Task: estimate the BEEF-vdW result for the tetragonal PdIr8(001) surface (I4/mmm, tetragonal) (slab thickness = 5.7 Å) (remark: doubtful: it includes the strain energy of another functional's geometry).
Answer: surface energy 2.72 J/m²

Q: What does MACE-MPA-0 (machine-learned potential) give for the tetragonal Rh5Y4Sr(110) surface (P4/mmm, tetragonal) (slab thickness = 9.6 Å)?
A: The surface energy is 1.01 J/m².

Task: estimate the TASK result for tetragonal Tl2AgPdCl6 (I4/m, tetragonal).
Answer: electronic density of states near the Fermi level (within about 0.4 eV) 0.234 states/eV per atom

Q: What does DFT (LDA) give for Br substituting for Se in Cd4SSeTe2 (Amm2) (1 in 4)?
A: The ΔE_sub is 0.09 eV.

Q: What does WC give for a substitutional Sr impurity at the Cd site in cubic CdO (Fm-3m, cubic) (on 1 of 16 sublattice sites) (remark: doubtful: the average over energy may be far from the value at the Fermi level itself, and can even change the other way)?
A: The electronic density of states near the Fermi level (within about 0.4 eV) is 0.314 states/eV per atom.

Task: estimate the DFT-r2SCAN result for a neutral Ge-on-Rh antisite (14-fold site) in Mg2Rh3Ge2 (R-3m) (28-atom cell).
Answer: mean radial shift ⟨Δr⟩ of the defect's first neighbours (negative if inward) 0.035 angstrom and largest host-atom relaxation distance 0.157 angstrom

Task: estimate the OFR2 result for Ti4Ru (P-1).
Answer: electronic density of states near the Fermi level (within about 0.4 eV) 1.240 states/eV per atom

Task: estimate the rVV10 result for a substitutional Cl impurity at the Se site in tetradymite-type Bi2Se2Te (on 1 of 14 sublattice sites).
Answer: calculated maximum bandgap in the neighbourhood of the Fermi energy 0.565 eV and calculated HOMO-LUMO gap 0.000 eV
Experimentally, undoped Bi2Se2Te (alloy, R-3m) has a band gap of 0.25 eV (ARPES at 10-80 K).